{"formula": "Mo1 O10 Sc2 Te2", "sg": "P2₁/c, #14", "xc": "r2SCAN", "density [g cm⁻³]": 4.97, "formation energy ΔEcp relative to the most competing phases [meV atom⁻¹]": 13, "crystal binding energy relative to isolated atoms [eV/atom]": 5.40}
{"formula": "magnesium manganese titanium oxide (MgMnTi₂O₆)", "sg": "R3̄, #148", "xc": "r2SCAN+U", "site magnetic moment (max.) [Bohr magnetons]": 4.14, "saturation magnetisation μ_0M_s [T]": 0.00, "FM stabilisation energy against the most favourable competing order [meV per magnetic atom]": -30}
{"formula": "intermetallic MgCoGa", "sg": "Imma, #74", "case": "(110)-oriented surface", "xc": "PBEsol", "surface energy [J/m^2]": 1.5}
{"formula": "Mn4As3", "sg": "C2/m", "case": "(001) surface", "xc": "r2SCAN", "surface energy [J/m^2]": 0.8}
{"formula": "La8Ge5Te", "sg": "I-4", "case": "(121) surface", "xc": "r2SCAN", "surface energy [J/m^2]": 0.9}
{"formula": "Mg2Ti5C3", "sg": "R-3m", "case": "double counting: fixed, bands: pbesol, kelvin: 600", "xc": "PBEsol+DMFT at 600 K with a fixed double counting", "spectral weight on magnetic ions normalised to the total at the poorer edge of the DMFT energy gap, assigned 0 if there is no gap or a broad band sets it [%]": 0.00}
{"formula": "cerium ruthenium arsenide (CeRu₄As₁₂)", "sg": "Im3̄, #204", "xc": "r2SCAN", "site magnetic moment (max.) [Bohr magnetons]": 0.82, "saturation magnetisation μ_0M_s [T]": 0.00, "absolute value of the spin polarization at EF [%]": 0.00, "FM stabilisation energy against the most favourable competing order [meV per magnetic atom]": -27}
{"formula": "intermetallic Nb₂Mn₃Os", "sg": "P6₃/mmc, #194", "xc": "r2SCAN+rVV10", "density [g cm⁻³]": 10.35, "formation energy ΔEcp relative to the most competing phases [meV atom⁻¹]": -19, "crystal binding energy relative to isolated atoms [eV/atom]": 5.56, "DOS(EF) [per eV per atom]": 0.79}
{"formula": "P4S5", "sg": "P21/m", "xc": "r2SCAN+D4", "density [g cm⁻³]": 2.26, "formation energy ΔEcp relative to the most competing phases [meV atom⁻¹]": 19, "expt.": "density 2.26 g/cm³ (β, single crystal, X-ray density, X-ray diffraction)"}
{"formula": "titanium chromium copper germanide (Ti₄CrCuGe₅)", "sg": "I222, #23", "xc": "r2SCAN", "net magnetic moment μ [μ_B/atom]": 0.0}
{"formula": "vanadium gallium carbide (V₅Ga₂C₃)", "sg": "R3̄m, #166", "xc": "r2SCAN+DMFT at 600 K with a fixed double counting, paramagnetic", "paramagnetic DMFT band gap [eV]": 0.0, "DMFT quasiparticle mass enhancement m*/mb": 1.21, "electronic specific heat coefficient γ per formula unit from dynamical mean-field theory [mJ/(mol K²)]": 14.0, "largest single-axis instantaneous local moment from dynamical mean-field theory [Bohr magnetons]": 1.78, "DMFT long-time local moment along one axis in the paramagnetic state, maximum over sites [Bohr magnetons]": 0.15}
{"formula": "Br2 Cl6 I3 Sb1", "sg": "P1̄, #2", "xc": "derived from diffusion Monte Carlo on cohesion (with LDA's fixed nodes) and from the RPA on formation and cohesion (on r2SCAN's orbitals)", "amount by which the random phase approximation underestimates the cohesive energy [eV/atom]": 0.20}
{"formula": "B2 TiZn", "case": "(110)-oriented surface", "xc": "r2SCAN", "E_vac − EF [eV]": 4.4}
{"formula": "Rb3AuPb4", "sg": "Pmmn", "case": "(010) surface", "xc": "r2SCAN", "surface energy [J/m^2]": 0.2}
{"formula": "intermetallic TiNb₁₂Al₃", "sg": "Pmmm, #47", "xc": "r2SCAN", "average volume per atom [Å3/atom]": 18}
{"formula": "intermetallic V₃Mo₂Ru", "sg": "Cmmm, #65", "xc": "r2SCAN", "average volume per atom [Å3/atom]": 14}
{"formula": "calcium phosphide (Ca₅P₈)", "sg": "C2/m, #12", "xc": "r2SCAN", "average volume per atom [Å3/atom]": 22}
{"formula": "Sr4Sb2O", "sg": "I4/mmm", "case": "(110) surface", "xc": "r2SCAN+rVV10", "remark": "perhaps lowered by a distortion", "surface energy [J/m^2]": 0.5}
{"formula": "intermetallic SrRhZn₃", "sg": "P4/nmm, #129", "xc": "r2SCAN", "G [GPa]": 22, "Young's modulus (Y) [GPa]": 59}
{"formula": "orthorhombic CaMoO₃", "xc": "HSE06", "formation energy [eV/atom]": -2.4, "expt.": "formation enthalpy -1238 kJ/mol, or -2.566 eV/atom"}
{"formula": "BaSrY4O8", "sg": "Pmc21", "xc": "r2SCAN", "K0 [GPa]": 124}
{"formula": "strontium beryllium nitride (SrBe₂N₂)", "sg": "I4/mcm, #140", "xc": "the RPA on formation and cohesion (on r2SCAN's orbitals)", "RPA cohesive energy [eV/atom]": 4.69, "RPA formation energy [eV/atom]": -1.20}
{"formula": "orthorhombic calcium zirconium trioxide", "sg": "Pnma, #62", "xc": "HSE06", "net magnetic moment μ [μ_B/atom]": 0.0}
{"formula": "Tl₂Te₃ (dithallium tritelluride)", "sg": "C2/c, #15", "xc": "HSE06", "computed direct band gap [eV]": 1.18, "computed Eg^SOC [eV]": 0.84, "expt.": "band gap 0.68 eV, band gap 0.7 eV"}